DFT results

According to BEEF-vdW, cubic NiSe₂ has a mean atomic volume of 18.2 Å³ per atom. Measurements on it find a volume of 17.65 Å³/atom (diffraction).
According to rev-vdW-DF2, FeB-type NiY has a mean atomic volume of 19.7 Å³ per atom. As measured, it has a volume of 20.34 Å³/atom (diffraction).
According to BLYP, Ba(IO₃)₂·H₂O (space group C2/c, no. 15) has a mean atomic volume of 17.0 Å³ per atom. Experimentally, it has a volume of 14.91 Å³/atom (diffraction).
At the r2SCAN+rVV10 level, Ag₂KSbS₄ (space group I4̄2m, no. 121) shows a mean atomic volume of 24.6 Å³ per atom. In experiments on it, the volume is 25.01 Å³/atom (diffraction).
According to r2SCAN+D4, alunite (KAl₃S₂O₁₄H₆) has a mean atomic volume of 9.2 Å³ per atom. Experimentally, it has a volume of 9.42 Å³/atom (diffraction).
At the PET-OMATPES (a learned potential that was trained on r2SCAN), at its own relaxed structure and not DFT's level, rock salt CaSe shows a mean atomic volume of 26.2 Å³ per atom.
At the rev-vdW-DF2 level, GdK₃F₆ (space group P2₁/c, no. 14) shows a mean atomic volume of 19.0 Å³ per atom.
At the AM05 level, spinel Cr₂CoO₄ shows a mean atomic volume of 9.9 Å³ per atom. When Cr2CoO4 (Fd-3m) is measured, the volume is 10.34 Å³/atom (diffraction).
According to r2SCAN+D4, ErPO4 (space group I41/amd) has a mean atomic volume of 11.5 Å³ per atom. Measurements on it find a volume of 11.73 Å³/atom (diffraction).
According to MACE-MPA-0 (a learned potential that was trained on PBE), at its own relaxed structure and not DFT's, C15 Pt₂Pr has a mean atomic volume of 20.1 Å³ per atom. In experiments on Pt2Pr (Fd-3m), the volume is 19.09 Å³/atom (diffraction).
According to r2SCAN+D3, RbPb2Cl5 (space group P21/c) has a mean atomic volume of 27.9 Å³ per atom.
At the rev-vdW-DF2 level, pyrite-type RhSe₂ shows a mean atomic volume of 18.5 Å³ per atom. In experiments on it, the volume is 17.84 Å³/atom (diffraction).
According to rVV10, rock salt PdH has a mean atomic volume of 9.1 Å³ per atom. Measurements on it find a volume of 8.12 Å³/atom (diffraction).
At the DFT (LDA) level, KCN (space group Pmmn) shows a mean atomic volume of 20.3 Å³ per atom.
According to BLYP, PbTlI₃ (space group Cmcm, no. 63) has a mean atomic volume of 48.4 Å³ per atom. In experiments on PbTlI3 (Cmcm), the volume is 40.81 Å³/atom (diffraction).
According to revPBE, In₂CdS₄ (space group Fd3̄m, no. 227) has a mean atomic volume of 24.4 Å³ per atom. Experiment gives it a volume of 22.48 Å³/atom (diffraction).